Computed values

Formula, Space group, System, measured, Method, Remark, Result
NaFeH3, P63/mmc, -, -, PBEsol, -, density of states within about 0.4 eV of the Fermi level 0.418 states/eV per atom; spin polarisation near the Fermi level -54.84 %; largest spin moment on one atom 1.552 μB
AlPS2Se2, "P222, #16", -, -, r2SCAN+D3(BJ), -, lattice constant a 5.662 Å; lattice constant b 5.928 Å
ZrCu2Ga, "Fm-3m, #225", "(110) surface plane, film thickness 6.5 Å", -, SevenNet-0 (machine-learned potential), -, surface energy 1.3 J/m2
Sc5PdGa4, "P4/mmm, #123", "Sc_Pd[0], supercell size: 40 atoms", -, SOGGA, -, density of states within about 0.4 eV of the Fermi level 0.687 states/eV per atom
Mg4RhNi, I422, "neutral O interstitial, 24-atom cell", -, MN15-L, -, density of states within about 0.4 eV of the Fermi level 0.388 states/eV per atom
Al5As3Sb2, Cm, "(010) surface, 4.2 Å film", -, HSEsol, -, calculated band gap 2.3 eV
Lu2Si2O7, "C2/m, #12", "Rh_Si, x_Rh = 25%", "undoped Lu2Si2O7 (C2/m): optical gap 7.15 eV (10 K, exciton peak in synchrotron VUV luminescence excitation)", vdW-DF2, doubtful, calculated widest gap near the Fermi level 0.693 eV
ZrNiAuAl, "P-6m2, #187", "Pd_Ni, site fraction 1/8", -, LDA, -, density of states within about 0.4 eV of the Fermi level 0.490 states/eV per atom
Sc2Al3Ge2, -, "(100) thin film, ~10 Å thick, indexed on the ordered crystal's axes", -, PBEsol, -, work function 4.0 eV
Zr5P2Se4, C2/m, "Hf substituting for Zr (site 1 of 3), 1 in 15", -, PET-OMAD-S (machine-learned potential), doubtful: it includes the strain energy of another functional's geometry, substitution energy 0.5 eV
Mg9In2Al, "P4/mmm, #123", "Al_In[0], 48-atom host supercell, chemical potentials taken from the elemental phases", -, HSE06, doubtful: it includes the strain energy of another functional's geometry, formation energy 0.4 eV
Pd4Cu5, "I4/mmm, #139", "(100) surface plane, film thickness 8.0 Å", -, r2SCAN+D3(BJ), -, density of states within about 0.2 eV of the Fermi level 0.571 states/eV per atom